Formula & Space group & Case & Theory & Volume [Å³ per atom] & experimental value \\
\hline
SrCaAuSb & F4̄3m, #216 & +1.5% uniaxial deformation along [100] & DFT-PBEsol & 27 & - \\
ScAgO & P4/nmm, #129 & - & AM05 & 15 & - \\
Ag10PtAu & Fmmm & - & optB88-vdW & 18 & - \\
Z-phase TaCrN & P4/nmm & - & DFT-r2SCAN & 11 & - \\
NiCuTe & P4/nmm, #129 & - & DFT-r2SCAN & 16 & - \\
YAu₂Mg₂ & I4/mmm, #139 & - & PET-MAD-S 1.6 (machine-learned potential) & 21 & - \\
CuZn2GaTe4 & I-42m & +1.6% biaxial strain in the (100) plane & optB88-vdW & 29 & - \\
monoclinic silver(I) carbonate & - & pressure: 10 GPa & DFT-HSE06 & 11 & Ag2CO3 (P21/m) at ambient pressure: volume = 12.57 Å³/atom (diffraction) \\
BaPbWO₆ & P312, #149 & - & CHGNet 0.3.0+D3(BJ) (machine-learned potential) & 16 & - \\
ordered Mg₀.₂₅Zn₀.₇₅O & P4̄3m, #215 & - & HISS & 12 & - \\
zinc nitride fluoride & I4₁/amd, #141 & - & DFT-r2SCAN & 11 & - \\
Pt₂CuAl & P4/mmm, #123 & - & DFT-PBEsol & 14 & - \\
SrPtCu₄ & P6̄m2, #187 & - & PET-OMAD-S (machine-learned potential) & 16 & - \\
KBC & P-6m2 & - & DFT (LDA) & 11 & - \\
ScNi₄Au & F4̄3m, #216 & +2.4% uniaxial deformation along [111] & r2SCAN+SOC & 13 & - \\
cassiterite (stannic oxide) & - & - & HSEsol & 12 & volume = 11.91 Å³/atom (diffraction) \\
SrLaAuIn & F4̄3m, #216 & - & r2SCAN-L & 30 & - \\
YRhCuZn & F4̄3m, #216 & - & OFR2 & 16 & - \\
In₂Si₂S₃O₃ & P1, #1 & +1% uniaxial deformation along [001] & DFT-HSE06 & 17 & - \\
Rb₂ZnGeS₄ & I4̄2m, #121 & - & DFT-HSE06 & 26 & - \\
CrNi₅ & P4/mmm, #123 & - & DFT-r2SCAN & 11 & - \\
ZrTiS4 & P-3m1 & - & r2SCAN+rVV10 & 21 & - \\
MgSnO3 & Cmcm & - & rigid-ion Morse (force field) & 11 & - \\
LiCu₃ & Pm3̄m, #221 & - & LAK & 12 & - \\
MgHgZn₂Se₄ & I4̄2m, #121 & - & DFT-PBEsol & 25 & - \\
HgZn3STe3 & R3m & - & DFT (LDA) & 26 & - \\
Ti₃Sn & Pm3̄m, #221 & biaxially strained by -1.6% in the (001) plane & DFT-PBEsol & 17 & - \\
MgSc₂Zr & P4mm, #99 & - & LAK & 25 & - \\
CuInS2 & P3m1 & - & DFT-PBEsol & 21 & CuInS2 (I-42d): volume = 21.04 Å³/atom (diffraction) \\
CaPd2AgZn2 & P-3m1 & - & DFT-PBEsol & 18 & - \\
Li2InAlSeS3 & P1 & - & DFT-PBEsol & 22 & - \\
MgGa2As2O7 & R32 & - & DFT-PBEsol & 14 & - \\